## Cu6Au5Si in Immm, no. 71
r2SCAN, from the optical spectrum results
plasma energy of the free electrons: 6.12 eV

## hexagonal WC in P-6m2, no. 187
r2SCAN, from the optical spectrum results
plasma energy of the free electrons: 3.14 eV

## Na2HgPb in Cmcm, no. 63
r2SCAN, from the optical spectrum results
plasma energy of the free electrons: 2.58 eV

## TaNb3Ga2C2 in P3m1, no. 156
r2SCAN, from the optical spectrum results
plasma energy of the free electrons: 4.63 eV

## A15 Nb3Te
r2SCAN, from the optical spectrum results
plasma energy of the free electrons: 4.58 eV

## Zr3RuO in Cmcm
r2SCAN, from the optical spectrum results
plasma energy of the free electrons: 3.03 eV

## ScV2Al4 in I4/mmm
r2SCAN, from the optical spectrum results
plasma energy of the free electrons: 2.79 eV

## Cu4BiP10 in R3m, no. 160
r2SCAN, from the optical spectrum results
plasma energy of the free electrons: 2.51 eV

## CoTa6C3S6 in C2/m, no. 12
r2SCAN, from the optical spectrum results
plasma energy of the free electrons: 3.29 eV

## BaSc2O2 in I4/mmm, no. 139
r2SCAN+rVV10, from the optical spectrum results
plasma energy of the free electrons: 1.81 eV

## Sc2BiAs in P63/mmc, no. 194
r2SCAN+rVV10, from the optical spectrum results
plasma energy of the free electrons: 2.75 eV

## LaB2C2 in P4/mbm, no. 127, wavelength: 633, thickness: 10
PBEsol, from the optical spectrum results
plasma energy of the free electrons: 4.69 eV

## Fe13Ga3 in Amm2, no. 38
r2SCAN, from the optical spectrum results
plasma energy of the free electrons: 4.48 eV

## Er3InN in Pm-3m, no. 221
r2SCAN, from the optical spectrum results
plasma energy of the free electrons: 3.33 eV

## Ti3MoNi in Cmcm, no. 63
r2SCAN, from the optical spectrum results
plasma energy of the free electrons: 2.93 eV

## MnNi5As in P4/mmm, no. 123
r2SCAN, from the optical spectrum results
plasma energy of the free electrons: 4.34 eV

## 1T'-TaTe2 in C2/m
r2SCAN+D4, from the optical spectrum results
plasma energy of the free electrons: 2.28 eV
expt.: plasma energy 2.83 eV (in the basal plane, 300 K, ab-plane reflectance)

## ThCr2Si2-type LaCo2Si2
r2SCAN, from the optical spectrum results
plasma energy of the free electrons: 3.67 eV

## Sc5MgIn3 in P63/mcm, no. 193
r2SCAN, from the optical spectrum results
plasma energy of the free electrons: 1.77 eV

## perovskite CaRhO3 in Pnma
r2SCAN, from the optical spectrum results
plasma energy of the free electrons: 1.67 eV

## Ta2Ni9Cu in P4/mmm
r2SCAN, from the optical spectrum results
plasma energy of the free electrons: 2.54 eV

## Sc2Co3Si5 in C2/c
r2SCAN, from the optical spectrum results
plasma energy of the free electrons: 1.84 eV

## La2ON in R-3m
r2SCAN, from the optical spectrum results
plasma energy of the free electrons: 5.23 eV

## LaPd6Cu6 in Immm, no. 71
r2SCAN, from the optical spectrum results
plasma energy of the free electrons: 4.01 eV